According to DFT (LDA), CrBr2 in C2/m, monoclinic (3 GPa) (remark: not the ground state; doubtful: it relaxed to a cell whose proportions differ from the given one's by over 8%) has a volume of 21.8 A^3/atom.
According to DFT-PBEsol, Co2Pt3PdSi3 in Amm2, orthorhombic (uniaxial [100] strain of +2.25%) has a volume of 13.5 A^3/atom.
According to rigid-ion Morse (force field), BaZrSi3O9 in P-6c2, hexagonal (biaxial ε_∥ = -1.5%, (0001) plane) has a volume of 14.4 A^3/atom.
At the MACE-MPA-0 (machine-learned potential) level, TaNb5N6 in P-6, hexagonal shows a volume of 11.5 A^3/atom.
According to DFT-PBEsol, CoTi2 in Fm-3m, cubic has a volume of 15.6 A^3/atom. As measured, CoTi2 (Fd-3m) has a volume of 12.70 Å³/atom (diffraction).
At the DFT-PBE level, Co6HfZr2Si6 in C2/m shows a volume of 13.5 A^3/atom.
At the RPBE level, RbLaZr2O6 in P4/mmm, tetragonal shows a volume of 14.8 A^3/atom.
According to AM05, HfSn3S6Se2 in Cm, monoclinic has a volume of 24.2 A^3/atom.
At the SevenNet-0 (machine-learned potential) level, Ag5CuSn2 in Pm, monoclinic (uniaxial [100] strain of -1.5%) shows a volume of 18.6 A^3/atom.
According to DFT-PBE, Ta2V3Mo3 in Pmm2, orthorhombic has a volume of 15.5 A^3/atom.
According to DFT-r2SCAN, YGa2 in P6/mmm, hexagonal (uniaxial [0001] strain of +3%) has a volume of 21.3 A^3/atom. In the lab, unstrained YGa2 (P6/mmm) shows a volume of 21.10 Å³/atom (diffraction).
At the r2SCAN+D3(BJ)-ATM level, InSc3N4 in Pmm2, orthorhombic shows a volume of 13.6 A^3/atom.